Calculated properties

hybrid DFT (HSE06) run on herzenbergite (SnS), +1.6% (001) biaxial strain finished: computed direct band gap = 1.857 eV; vs measured: unstrained SnS (alpha-SnS, orthorhombic Pnma): smallest direct gap = 1.39 eV (single crystal, 27 K, spectroscopic ellipsometry)